| Formula | Symmetry | Case | Functional | Volume per atom [Å3/atom] | measured |
|---|---|---|---|---|---|
| SiGe | P3m1 | +3% biaxial strain parallel to (0001) | DFT-LDA | 21.6 | - |
| TiMoN | I41md | uniaxial [100] strain of -1.2% | DFT (PBE) | 12.2 | - |
| BaFe2P2I2 | Immm | uniaxial [100] strain of +0.5% | DFT (PBEsol) | 25.8 | - |
| HfSi5C6 | P3m1 | - | PET-OMat-S (machine-learned potential) | 11.4 | - |
| VSi5C6 | P-4m2 | at 10 GPa | DFT (PBE) | 10.2 | - |
| GaInAsSb | R3m | - | optB86b-vdW | 29.3 | - |
| fluorite-type platinum dialuminide | - | +1% biaxial strain parallel to (001) | MACE-MPA-0 (machine-learned potential) | 17.5 | unstrained PtAl2 (Fm-3m): volume 17.20 Å³/atom (diffraction) |
| ZnSn5O6 | Cm | at p = 10 GPa | MACE-MPA-0+D3(BJ) (machine-learned potential) | 14.4 | - |
| rock-salt silver fluoride | Fm-3m | uniaxial [001] strain of +1.2% | DFT-LDA | 13.7 | unstrained AgF (Fm-3m): volume 14.89 Å³/atom (diffraction) |
| Cd2HgTe3 | I-4m2 | -1.6% biaxial strain parallel to (001) | PET-OMAD-S (machine-learned potential) | 34.1 | - |
| Nb3W4Mo | Cmm2 | +1% biaxial strain parallel to (001) | vdW-DF | 17.4 | - |
| Cd5ZnTe6 | P3m1 | +0.75% biaxial strain in the (11-20) plane | bond-order (force field) | 33.2 | - |
| AgPO3 (silver metaphosphate) | R3m | - | rev-vdW-DF2 | 13.7 | AgPO3 (P21/c): volume 13.11 Å³/atom (diffraction) |
| AlBNAs | R3m | - | PBE+D3(BJ) | 12.4 | - |
| L10 NiFe | P4/mmm | uniaxial [001] strain of +0.8% | EAM (force field) | 11.3 | unstrained NiFe (P4/mmm): volume 11.49 Å³/atom (diffraction) |
| cubic perovskite lead hafnate | - | - | DFT (PBEsol) | 13.9 | PbHfO3 (Pbam): volume 14.12 Å³/atom (diffraction) |